Simulation summary

[PBE+D3(BJ)] CdI2-type nickel dioxide, +1.5% biaxial strain in the (0001) plane (remark: doubtful): mean clamped-ion dielectric constant = 13.99
[PBE+D2] In3GaAl2N6 (space group Cm), +2.4% biaxial strain in the (001) plane: calculated VBM–CBM gap = 0.93 eV
[rev-vdW-DF2] ordered Sn0.5Ge0.5Se0.75Te0.25 (space group Pm, #6): formation energy per atom = -0.28 eV atom⁻¹
[LDA] hexagonal cadmium telluride (space group P6_3mc, #186): V/N = 33.1 Å^3/atom; vs lab value: CdTe (F-43m): volume 34.01 Å³/atom (diffraction)
[PBE] NbO6Zr2 (space group Immm, #71): formation energy per atom = -2.97 eV atom⁻¹
[MS2] Bi5SbSeTe8, atomically thin sheet, +1% biaxial strain in its plane: ionization energy = 5.36 eV
[PBE] BHf4Mo2N (space group P-3m1, #164), at 16 GPa: V/N = 14.8 Å^3/atom
[rVV10] AlB3Sb4 (space group C2/m, #12): mass density = 5.278 g/cm3, mean NN distance = 2.106 angstrom, lattice parameter along the a axis = 12.90 angstrom, cell parameter along the b axis = 7.849 angstrom, cell parameter along the c axis = 6.793 angstrom, lattice angle β of the conventional cell = 90.49 °
[PBEsol] ordered TiSi0.5Ge0.5 (space group P2/m, #10): formation energy per atom = -0.57 eV atom⁻¹
[rSCAN] ordered PbZr0.5Ti0.5O3 (space group R3m, #160) (remark: doubtful: it includes the strain energy of another functional's geometry): energy relative to the P4/mmm phase = -42.95 meV/atom
[PBE] PbSSeSn (space group R3m, #160): lowest optical phonon frequency at Γ (imaginary shown as negative) = 28.81 cm⁻¹
[optB88-vdW] NbS3TeW (space group Pm, #6), +1% biaxial strain in the (001) plane, other dimensions held (remark: doubtful): density of states N(E) averaged over approximately EF ± 0.4 eV = 0.476 states/eV per atom
[PBEsol] ordered Ga0.5Al0.5P (space group P3m1, #156), -3% uniaxial strain along [11-20]: lattice parameter along the a axis = 3.847 angstrom, cell parameter along the c axis = 6.362 angstrom, mass density = 3.298 g/cm3, mean NN distance = 2.339 angstrom, minimum first-shell coordination distance d_min of Ga = 2.339 angstrom, longest Ga–X distance (X = first-shell neighbor) = 2.360 angstrom
[PET-MAD-S 1.6 (machine-learned potential)] ordered Ta0.25Nb0.75N (space group Pmm2, #25) (remark: doubtful: it relaxed to a cell whose proportions differ from the given one's by over 8%; without LO-TO splitting): top zone-centre optical mode = 581 cm⁻¹
[PBE0@PBE] Ca3NSb (space group Pm-3m, #221): calculated Eg (direct) = 1.976 eV
[PBE] pyrite-type ruthenium ditelluride (remark: doubtful: the gap is so narrow that the bands may be crossed or inverted): calculated VBM–CBM gap = 0.10 eV; vs lab value: band gap 0.39 eV (single crystal, optical absorption)
[PBEsol] KO6Sn2Y (space group I-42m, #121): formation energy per atom = -2.17 eV atom⁻¹
[PBE+D3(BJ)] SmSI-type hafnium nitride chloride, +2.4% biaxial strain in the (0001) plane (remark: without LO-TO splitting): top zone-centre optical mode = 622 cm⁻¹; vs lab value: unstrained HfNCl (R-3m): highest zone-centre phonon 633 cm⁻¹ (Raman spectroscopy)
[PBEsol] InGa2AlO6 (space group R3), +1% biaxial strain in the (0001) plane: calculated VBM–CBM gap = 2.14 eV
[SevenNet-0 (machine-learned potential)] HfO9Pb2Sr3 (space group Cmmm, #65) (remark: without LO-TO splitting): top zone-centre optical mode = 738 cm⁻¹
[optB88-vdW] HgZn5S5Te (space group P3m1): V/N = 22.6 Å^3/atom
[PBEsol] SrPbF4 (space group R-3m): calculated Eg (direct) = 4.910 eV
[PBEsol] GaN7Sc6 (space group Immm, #71), -0.5% biaxial strain in the (001) plane: V/N = 10.9 Å^3/atom
[PET-OMat-S (machine-learned potential)] Cd3GaN (space group Pm-3m, #221): lowest optical phonon frequency at Γ (imaginary shown as negative) = -27.07 cm⁻¹
[rSCAN] CGePb2 (space group R3m, #160), on the lattice of Sn2CGe: calculated VBM–CBM gap = 0.00 eV
[r2SCAN] ordered In0.5Ga0.25Al0.25N (space group Pm, #6), -1% uniaxial strain along [010]: hole conductivity effective mass (directional harmonic mean) = 0.384 m₀, total energy per atom referenced to zero strain = 0.918 meV/atom, σ_uniaxial (tensile > 0) = -2.196 GPa
[r2SCAN] GeSiO4 (space group Fmmm), at 16 GPa: V/N = 17.1 Å^3/atom
[rev-vdW-DF2] ordered W0.5Mo0.5O3 (space group P2_1/m, #11): average electron effective mass = 0.51 m₀
[PBE] N2NbRu (space group P4/mmm, #123): mass density = 8.849 g/cm3, mean NN distance = 2.158 angstrom, lattice parameter along the a axis = 3.107 angstrom, cell parameter along the c axis = 4.316 angstrom, mean bond length between the Ru site and its 6 nearest neighbours = 2.184 angstrom
[PBEsol] zirconium disulfide, atomically thin sheet: calculated VBM–CBM gap = 1.04 eV
[SCAN] CrSSe (space group P3m1, #156), -4.5% biaxial strain in the (0001) plane: density of states N(E) averaged over approximately EF ± 0.2 eV = 0.435 states/eV per atom, mean carrier speed at the Fermi energy = 4.198 10⁵ m/s, electron spin polarization in an energy window around EF = 66.96 %, highest spin moment of any atom = 2.671 μ_B
[PBEsol] hafnium disulfide, atomically thin sheet, +1.5% biaxial strain in its plane: total energy per atom referenced to zero strain = 5.251 meV/atom, mean normal membrane stress (tension positive) = 1.444 N/m